First-principles data

formula	symmetry	theory	result	experiment
rutile GeO2	-	DFT (PBEsol)	mean electronic dielectric constant ε∞ 4.466; directionally averaged long-wavelength refractive index 2.113; optical birefringence (extraordinary minus ordinary) 0.072	electronic permittivity 4.4 (along c), refractive index 2.05 (tetragonal, rutile); GeO2 (hexagonal, P3121): size of the birefringence 0.04
Y2PdCd	No. 123	DFT (PBEsol)	formation energy from the elements -0.62 eV per atom	-